Simulation summary

According to GFN1-xTB (tight binding), a Nb atom occupying a Mo lattice site (Nb_{Mo}) (site 4 of 4) in Mo4SSe7 [P3m1, no. 156] (doped with 25% niobium) (remark: doubtful: it relaxed to a cell whose proportions differ from the given one's by over 8%) has a computed largest gap near EF of 0.367 eV and a computed electronic gap between occupied and empty levels of 0.000 eV.

According to LDA, Ca substituting for Ba in BaMnGe [P4/nmm] (25% Ca) has a D(E) averaged from about 0.4 eV below to about 0.4 eV above EF of 0.841 states/eV per atom, a spin polarization near the Fermi level of -21.10 %, a M_tot per cell of 7.715 μB and a highest spin moment of any atom of 2.019 μB.

According to LDA, Ge2BiGaTe5 [P3m1, no. 156] has a D(E) averaged from about 0.4 eV below to about 0.4 eV above EF of 0.350 states/eV per atom.

At the PW91 level, LiTiO2 [I4_1/amd, no. 141] shows a D(E) averaged from about 0.4 eV below to about 0.4 eV above EF of 0.317 states/eV per atom.

According to SevenNet-l3i5 (machine-learned potential), a Ga atom occupying an Al lattice site (Ga_{Al}) (next to 4 P) in Al3P2As [P3m1, no. 156] (1/12 substitution) has an energy of substitution of 0.44 eV.

According to PET-MAD-S 1.6 (machine-learned potential), PbSiS3 [R3c, no. 161] has a second-order elastic constant C44 of 5.90 GPa.

According to HSE06, the (11-20) surface plane of MgCdS2 [P3m1, no. 156] (film thickness 8.2 Å) has a computed band gap of 3.50 eV.

At the PET-MAD-S 1.6 (machine-learned potential) level, the (11-20) surface plane of InAlNSb [R3m, no. 160] (film thickness 3.8 Å) shows a surface energy per unit area of 0.26 J m-2.

According to MACE-MPA-0 (machine-learned potential), Ga3AsP2O12 [C2] has a transverse elastic wave velocity in the polycrystal of 2.738 km s⁻¹ and a Debye temperature derived from elastic moduli of 370.3 K.

According to PBEsol, Cu4Cd2Sn2Te7S [Cm] has an average distance d_avg from Te to the 4 nearest atoms of 2.683 Å and an average distance d_avg from S to the 4 nearest atoms of 2.415 Å.

At the PBE+D3(BJ) level, MgCdSn2O6 [R3, no. 146] (remark: doubtful: it includes the strain energy of another functional's geometry) shows an E_f of -1.68 eV/atom.

According to PBE, a neutral O vacancy (V_{O}) (site 3 of 6) in LuAl3O6 [Cm, no. 8] (calculated in a cell of 30 atoms) has a mean outward NN displacement Δr around the defect of -0.016 Å and a largest host-atom relaxation distance of 0.167 Å.

According to PBEsol, an Al atom occupying a Mg lattice site (Al_{Mg}) in MgAg6Zn [P4/mmm, no. 123] (1/4 substitution) has a D(E) averaged from about 0.4 eV below to about 0.4 eV above EF of 0.277 states/eV per atom.

According to PET-OMat-S (machine-learned potential), Ta3Mn3Sn2 [P-6m2] has a bulk modulus K of 116 GPa.

According to vdW-DF-cx, the (110) surface plane of CsCl-type BeNi (film thickness 7.3 Å) has a D(E) averaged from about 0.2 eV below to about 0.2 eV above EF of 0.475 states/eV per atom.

According to TPSS, a Ge atom occupying an As lattice site (Ge_{As}) in chalcopyrite MgSiAs2 (1/16 substitution) (remark: doubtful: it includes the strain energy of another functional's geometry) has an energy of substitution of 1.47 eV.

At the PBE level, Si [Ia-3, no. 206] shows an average volume per atom of 18.5 Å3/atom. In the lab, it shows a volume of 18.26 Å³/atom (diffraction).

At the PBEsol level, KMnAs [P4/nmm] shows a D(E) averaged from about 0.4 eV below to about 0.4 eV above EF of 0.159 states/eV per atom and a highest spin moment of any atom of 3.508 μB. Experiment gives it an ordered moment of 4.03 μB (powder, for Mn, 14 K, neutron diffraction).

According to PBE, a 2D sheet of MnPSe3 (remark: not the ground state) has a D(E) averaged from about 0.4 eV below to about 0.4 eV above EF of 0.202 states/eV per atom, a spin polarization near the Fermi level of 21.20 % and a highest spin moment of any atom of 4.275 μB.

At the MS2 level, BiSbSTe2 [R3m, no. 160] shows an electron band mass of 0.21 m_0.

At the PBE+D3(BJ) level, an As atom occupying a S lattice site (As_{S}) in HfZrS2Se2 [P-3m1, no. 164] (1/8 substitution) shows a computed electronic gap between occupied and empty levels of 0.000 eV.

At the PBEsol level, a neutral Ru vacancy (site 2 of 2) in Ru2Si [Pnma] (24-atom cell) shows a D(E) averaged from about 0.4 eV below to about 0.4 eV above EF of 0.856 states/eV per atom.

At the r2SCAN level, a Br atom occupying a S lattice site (Br_{S}) (site 2 of 3) in a sheet of W2MoS3Se3 (1/9 substitution) shows an ionisation energy of 4.30 eV.

At the PBE+D3(BJ) level, NbSnS2Se2 [Pmm2, no. 25] shows an average volume per atom of 21.9 Å3/atom.

According to PBE, Cu has a D(E) averaged from about 0.4 eV below to about 0.4 eV above EF of 0.325 states/eV per atom, a direction-averaged ωp of 9.269 eV and an orientation-averaged ρλ product of 6.557 10⁻¹⁶ Ω m². In the lab, Cu (Fm-3m) shows a plasma energy of 8.8 eV (Drude fit to optical data).

At the PBEsol level, a 2D sheet of MoSSe (with +1% equibiaxial strain applied in the sheet plane) shows a computed largest gap near EF of 1.559 eV and a computed electronic gap between occupied and empty levels of 1.559 eV.

According to r2SCAN, Sn2SiGeO8 [Pmmm, no. 47] (remark: doubtful: it includes the strain energy of another functional's geometry) has a mixing energy relative to SnGeO4 and SnSiO4 in the Pmmm structure of -2.608 meV/atom.

At the r2SCAN level, the (11-20) surface plane of GeC5 [P3m1, no. 156] (film thickness 8.3 Å) shows a surface energy per unit area of 0.81 J m-2.

According to HSE06@PBE, a (110)-oriented slab of GaAs (with a thickness of about 10 Å) has an ionisation energy of 5.31 eV.

At the PBE level, a Mn atom occupying a W lattice site (Mn_{W}) in WMoSi4 [P4/mmm, no. 123] (1/4 substitution) shows an a-axis lattice constant of 3.208 Å, a unit-cell parameter c of 7.830 Å, an average distance from the dopant site to its 10 nearest neighbors of 2.584 Å and a volumetric strain based on volume per atom of -1.520 %.

At the PBE+D3(BJ) level, a neutral Te-on-Ga antisite in LaGaTe3 [P3m1] (35-atom cell) shows a mean outward NN displacement Δr around the defect of 0.339 Å and a largest host-atom relaxation distance of 0.399 Å.

According to PBEsol, a Ta atom occupying a Hf lattice site (Ta_{Hf}) (site 2 of 2) in Hf3ZrO8 [Pmm2, no. 25] (1/6 substitution) has a M_tot per cell of 0.972 μB and a highest spin moment of any atom of 0.339 μB.